Pd8Au2Te (space group C2/m) | PBEsol | electronic density of states near the Fermi level (within about 0.4 eV) 0.910 states/eV per atom
Ti2NbCN2 (space group I4/mmm), neutral point defect Va_Ti, 30-atom supercell | PBEsol | electronic density of states near the Fermi level (within about 0.4 eV) 0.322 states/eV per atom
WMo2O6 (space group P4_2/mnm), (100) surface, thickness t = 7.4 Å | r2SCAN | electronic density of states near the Fermi level (within about 0.2 eV) 0.415 states/eV per atom
YSc7N8 (space group P4/mmm) | PBEsol | calculated HOMO-LUMO gap 0.000 eV
RuRhCoNi2 (space group Cm) | r2SCAN | V/N 12 Å3/atom
SrGaAlS4 (space group P4/nbm) | HSE06 | formation energy per atom -1.5 eV atom⁻¹
Sn2PtSe6 (space group P-31m), sheet, 4 layers | HSE06 | electron affinity χ 4.6 eV
Ag5Pd3Al (space group Imm2) | LDA (remark: doubtful: it includes the strain energy of another functional's geometry) | formation energy per atom -0.2 eV atom⁻¹
ordered In0.4Al0.6P (space group C2), (100) surface, thickness t = 13.3 Å | HSEsol | E_vac − E_VBM 5.1 eV
MnCoAl2 (space group Fm-3m), neutral point defect Va_Co, 32-atom supercell | GAM | electronic density of states near the Fermi level (within about 0.4 eV) 0.731 states/eV per atom | spin polarisation of the electronic states near the Fermi level -51.83 % | net spin magnetic moment per cell 34.24 μB | highest spin moment of any atom 3.482 μB
AgInHfS4 (space group Imma) | r2SCAN | calculated maximum bandgap in the neighbourhood of the Fermi energy 0.999 eV | calculated HOMO-LUMO gap 0.999 eV
ScPtGe (space group Pnma), (001) surface, thickness t = 3.7 Å | HSE03 (remark: doubtful: it includes the strain energy of another functional's geometry) | γ_surf 1.6 J/m2
In2GeTe (space group I-42d) | r2SCAN | a-axis length 6.402 Å | lattice parameter c 12.79 Å
Zn2Al7 (space group P-31m), point defect Ni_Zn, 1-in-6 replacement | HSE06 | substitution energy E_sub -0.9 eV
Ra2AuO3 (space group Immm), (001) surface, 13.4 Å film | r2SCAN | workfunction 1.3 eV
ordered PtS0.5Se1.5 (space group Pm) | HSE06+D3 | V/N 20 Å3/atom
β-BiNbO4, point defect Fe_Bi (7-fold site), 1-in-4 replacement | revM11 | calculated maximum bandgap in the neighbourhood of the Fermi energy 8.813 eV | calculated HOMO-LUMO gap 8.813 eV | net spin magnetic moment per cell 5 μB | highest spin moment of any atom 4.233 μB [experimental value: undoped BiNbO4 (P-1): band gap 3.36 eV (powder, diffuse reflectance)]
Zr2Pt3PdSi4 (space group P-4m2), neutral Pd interstitial, 40-atom cell | r2SCAN | maximum host-atom displacement 1.079 Å
Ga2SSeTe (space group Cm) | LDA | effective mass of electrons 0.16 m_0
RhPdIn2 (space group P4/mmm), neutral point defect C_i, 32-atom supercell | HSE06 | electronic density of states near the Fermi level (within about 0.4 eV) 0.319 states/eV per atom
K2MgGeSe4 (space group I-42m), (001) surface, thickness t = 10.0 Å | PBEsol | calculated E_gap 0.5 eV
Ba3Pd2Zn4 (space group C2/m) | PET-OMat-S (machine-learned potential) | V/N 28 Å3/atom
Ag3Br2Cl2 (space group P-1), (100) surface, thickness t = 7.8 Å | mBEEF | E_vac − E_VBM 6.8 eV
TiTa2NbC3 (space group R3m) | PBEsol | electronic density of states near the Fermi level (within about 0.4 eV) 0.469 states/eV per atom